DFT results

| crystal | space group | case | theory | remark | result | experiment |
|---|---|---|---|---|---|---|
| cubic potassium metatantalate | Pm-3m | - | PBE | - | volume 13 Å³/atom | volume 12.69 Å³/atom (298 K, diffraction) |
| trigonal GaAl$_2$As$_2$Bi | P3m1 | at the lattice parameters of GaAl$_2$As$_2$Sb | r2SCAN+D4 | - | density of states within about 0.2 eV of the Fermi level 0.028 states/eV per atom | - |
| tetragonal K$_2$TaVO$_6$ | P4mm | - | MACE-MPA-0 (machine-learned potential) | without LO-TO splitting | highest zone-center phonon 924 cm-1 | - |
| rhombohedral Ag$_3$AsSe$_3$ | R3c | ε$_{biax}$ = +2.25% in the (0001) plane, all other strains zero | mBJ | - | computed smallest direct gap 1.310 eV | - |
| triclinic Si$_3$GeN$_4$SeO | P1 | P1 configuration, 38% heteroatomic pairs | r2SCAN | doubtful: it includes the strain energy of another functional's geometry | energy relative to the P1 order with 46% unlike pairs 5.420 meV/atom | - |
| orthorhombic Al$_2$B$_2$N$_3$As | Pmm2 | - | PBE | - | volume 10 Å³/atom | - |
| RbHgBr3 | Pm-3m | - | PET-OMat-S (machine-learned potential) | - | bulk modulus 22 GPa | - |
| Al₄TeSeS₂ | P3m1 | - | optB88-vdW | - | volume 25 Å³/atom | - |
| orthorhombic BeVMn | Ama2 | +0.5% (001) biaxial strain | CHGNet 0.3.0 (machine-learned potential) | - | volume 11 Å³/atom | - |
| monoclinic K$_2$TaNbO$_6$ | Pm | -2.25% (001) biaxial strain | PBEsol | - | lattice constant a 3.914 Å; lattice constant b 3.886 Å; lattice constant c 8.228 Å; density 5.945 g/cm³; mean distance to the nearest neighbour 2.074 Å; longest distance from K to its first shell of neighbours 2.952 Å | - |
| cubic KNaGeF$_6$ | F-43m | -0.5% (001) biaxial strain | PBE | - | density 2.918 g/cm³; mean distance to the nearest neighbour 2.007 Å; shortest distance from Na to its first shell of neighbours 2.291 Å; longest distance from Na to its first shell of neighbours 2.323 Å; strain normal to the (001) plane 0.321 % | - |
| monoclinic Sn$_2$GeSi$_3$N$_8$ | Pm | - | PBE0@PBE | - | computed band gap 3.8 eV | - |
| monoclinic SnSi$_7$ | Pm | - | LAK | - | volume 22 Å³/atom | - |
| orthorhombic SnGeO$_4$ | Cmmm | ε$_{biax}$ = +1% in the (001) plane, all other strains zero | rigid-ion Morse (force field) | without LO-TO splitting | highest zone-center phonon 888 cm-1 | - |
| orthorhombic Ba$_2$SnTiO$_6$ | Pmm2 | at the lattice parameters of Sr$_2$SnTiO$_6$ | PBEsol | - | mean distance to the nearest neighbour 2.106 Å; mean distance from the Ba site to its 12 nearest neighbours 2.817 Å | - |
| trigonal La$_2$Au$_2$GeIn | P3m1 | +3% strain along [1-100], no Poisson relaxation | r2SCAN | - | density of states within about 0.2 eV of the Fermi level 0.566 states/eV per atom; energy relative to the unstrained cell 8.331 meV/atom; uniaxial stress, positive in tension 3.451 GPa | - |
| trigonal Co$_2$Ag$_2$AlAs | P3m1 | +1.5% axial strain in the [0001] direction | PBE | doubtful | largest spin moment on one atom 0.016 μB | - |
| Th2Sb2TeSe | P21/m | at 3 GPa | AM05 | - | density of states within about 0.4 eV of the Fermi level 0.538 states/eV per atom | - |
| orthorhombic W$_2$SSe$_3$ | Pmn2$_1$ | - | PBE+D3(BJ) | - | hole mass (harmonic mean over directions) 0.787 m_e | - |
| Pd2GeSi | P4/mmm | - | PBEsol | - | volume 15 Å³/atom | - |
| tetragonal lead(II) titanate | - | - | GW (G₀W₀@LDA) | - | computed band gap 3.3 eV | - |
| orthorhombic ZrPdSi$_2$ | Pmc2$_1$ | - | PBEsol | - | density 6.609 g/cm³; mean distance to the nearest neighbour 2.498 Å; lattice constant a 3.749 Å; lattice constant b 4.923 Å; lattice constant c 6.910 Å; mean distance from the Zr site to its 7 nearest neighbours 2.694 Å | - |
| Zn2NBr | - | sheet, +1% biaxial strain in its plane | HSE06@PBE | doubtful | ionization potential 5.3 eV | - |
| hexagonal Au$_2$In | P6$_3$/mmc | - | PBE | - | computed band gap 0.0 eV | - |